compound  space group  system  method  remark  result  measured
rhombohedral Ac2OH4  R-3m  -  DFT (PBEsol)  without LO-TO splitting  highest phonon wavenumber at q = 0 (without LO–TO splitting) 1283 1/cm  -
cubic CaF2  -  -  DFT-LDA  -  atomic volume 12.9 Å³ per atom  volume 13.50 Å³/atom (100 K, diffraction)
PtFe  R-3m  -  DFT (PBEsol)  -  atomic volume 13.5 Å³ per atom  PtFe (P4/mmm): volume 13.70 Å³/atom (diffraction)
CoNi2Sb8  P-1  -  r2SCAN meta-GGA  -  atomic volume 22.3 Å³ per atom  -
monoclinic Mg3BeZn2S6  Cm  -  PET-OMAD-S (machine-learned potential)  -  G_VRH 25.04 GPa; aggregate Young's modulus Y (VRH) 66.68 GPa; ν (Hill average) 0.331; speed of sound (longitudinal, polycrystalline) 5.936 km/s; transverse elastic wave velocity in the polycrystal 2.981 km/s; Debye temperature from elastic wave velocities 367.4 K  -
tetragonal MgScZn  P4/nmm  -  DFT (PBEsol)  -  atomic volume 19.4 Å³ per atom  -
tetragonal FeCo3Al2  P4/mmm  +1% [001] uniaxial strain, lateral dimensions fixed  PBEsol+DMFT  -  largest paramagnetic-state d-shell local moment at long times 2.531 μ_B; largest instantaneous d-shell magnetic moment 2.755 μ_B  -
KRuO3  P21/c  +1% biaxial strain in the (001) plane, other dimensions held  r2SCAN+D3(BJ)-ATM  -  maximum local spin moment 0.482 μ_B  -